r2SCAN, averaged at 300 K, over all directions gives orthorhombic TlCu2TaS4 (space group Ama2, no. 40) an average hole effective mass of 1.70 mₑ.

r²SCAN gives monoclinic Na2ZnO2 (space group P2_1/c, no. 14) a volume per atom of 12.9 Å³/atom.

r2SCAN, against HSE06's band edges predicts that the point defect Rh_Si in beta-SiC has a donor ionisation energy (EC − ED) of 0.71 eV and a trap depth of the deepest defect level, relative to the nearest band edge of 0.71 eV.

G0W0@r2SCAN gives monoclinic Lu2Si2O7 (space group C2/m, no. 12) a calculated electronic energy gap Eg in the G0W0 approximation of 7.58 eV. Experimentally, it has an optical gap of 7.15 eV (10 K, exciton peak in synchrotron VUV luminescence excitation).